DFT results

tetragonal B1 Nb1 O4 (space group I4_1/a)
functional: r²SCAN
density: 5.68 g/cm³
energy above competing phases: 196 meV/atom
cohesive energy: 6.60 eV/atom
experimental value: B1 Nb1 O4 (zircon type, I41/amd): density = 5.27 g/cm³ (X-ray density)

orthorhombic In1 N3 Sc2 (space group Amm2)
functional: r²SCAN
magnetic moment: 0.0 μB per atom

NbMnC2 (space group R-3m), double counting: fixed, bands: pbesol, kelvin: 600
functional: PBEsol+DMFT at 600 K with a fixed double counting, paramagnetic
paramagnet's gap by DMFT: 0.0 eV
paramagnet's largest lasting local moment along one axis by DMFT: 1.70 μB
largest instantaneous local moment along one axis by DMFT: 2.39 μB

tetragonal Be3 Co4 Rh5 (space group P4/mmm)
functional: GGA-PBEsol
bulk modulus: 233 GPa

orthorhombic Be1 Co1 W1 (space group Cmcm)
functional: r²SCAN
remark: with spin-orbit coupling
energy above competing phases: 37 meV/atom

orthorhombic Al1 Be1 Mo1 O4 (space group Pnma)
functional: r²SCAN+U
volume: 10 Å³ per atom

triclinic Co2 Ni2 S7 Se1 (space group P1)
functional: r²SCAN
largest atomic moment: 1.28 μB
magnetisation: 0.13 T
size of the spin polarisation at Fermi level: 100 %
lead of parallel spins over the best other order: -27 meV per magnetic atom

triclinic Au3 P4 Sc2 (space group P1)
functional: r²SCAN+rVV10
volume: 20 Å³ per atom

monoclinic As2 Ba1 O5 Zn1 (space group C2/c)
functional: r²SCAN
formation energy: -1.9 eV per atom

orthorhombic Mo2 N4 Zr1 (space group Cmc2_1)
functional: r²SCAN
volume: 11 Å³ per atom

triclinic Al5 Fe2 Ge3 (space group P1)
functional: r²SCAN
formation energy: 0.0 eV per atom

orthorhombic Ca3 Ru1 (space group Cmmm)
functional: r²SCAN
remark: the magnetic order is undecided
magnetic moment: 0.0 μB per atom

CaCr2O4 (space group Pmmn)
functional: r²SCAN+U
bulk modulus: 142 GPa
experimental value: CaCr2O4 (Pnma): bulk modulus = 183 GPa (295 K, synchrotron X-ray diffraction to 16.2 GPa)

triclinic Fe1 Ga2 Sn1 (space group P-1)
functional: r²SCAN
formation energy: 0.0 eV per atom

Zr6CO8Se2 (space group P-3m1)
functional: r²SCAN+rVV10
bulk modulus: 99 GPa

orthorhombic Mn1 Pd1 Pt1 (space group Pmm2)
functional: r²SCAN
remark: the magnetic order is undecided
magnetic moment: 0.0 μB per atom